Simulation summary

1. YSc₄Ir₅ (P4/mmm): PET-OMat-S (machine-learned potential) (remark: without LO-TO splitting) highest Γ-point phonon frequency 337 cm⁻¹
2. molybdenum diphosphide (MoP₂) (Cmc2₁): DFT-PBEsol atomic volume 14.4 A^3/atom
3. Pb₂Mg₂SSe₃ (P4mm), (110) in-plane biaxial strain of +3%, no out-of-plane cell relaxation: GLLB-SC harmonic mean of the directional hole effective masses 0.287 m_e
4. Sr₂NiO₃I (P4/nmm): DFT-HSE06 atomic volume 18.7 A^3/atom
5. RhPt8 (I4/mmm), +1.5% uniaxial strain along [001], other dimensions held: DFT-HSE06 calculated energy gap 0.00 eV
6. CeAs5 (P21/m), on the lattice of CeP5: DFT-HSE06 calculated energy gap 0.00 eV
7. Sn₃Si₃N₈ (Pm): r2SCANh calculated E_g (direct) 2.882 eV
8. MoAgCl6 (R-3), -1% uniaxial strain along [1-100]: DFT-PBEsol DOS within ~0.2 eV of E_F 0.555 states/eV per atom, spin polarization ratio near the Fermi energy 96.86 %, maximum local spin moment 0.743 μ_B, strain energy E_s 0.193 meV/atom, axial stress under uniaxial loading (tensile positive) -0.305 GPa
9. Sr₂HfTiO₆ (I4/m): DFT-r2SCAN (remark: doubtful) electron effective mass 0.80 m_e
10. AgCuZnSnTe4 (Ama2): DFT-r2SCAN DOS within ~0.4 eV of E_F 0.245 states/eV per atom, energy relative to the ordered I4̄ structure 26.72 meV/atom
11. Y2Ir2Co (Immm), at 15 GPa: SevenNet-l3i5 (machine-learned potential) atomic volume 17.8 A^3/atom
12. β-beryllium oxide, (100)-plane biaxial strain: +1%: mBEEF atomic volume 7.2 A^3/atom; vs measured: unstrained BeO (P42/mnm): volume 6.97 Å³/atom (diffraction)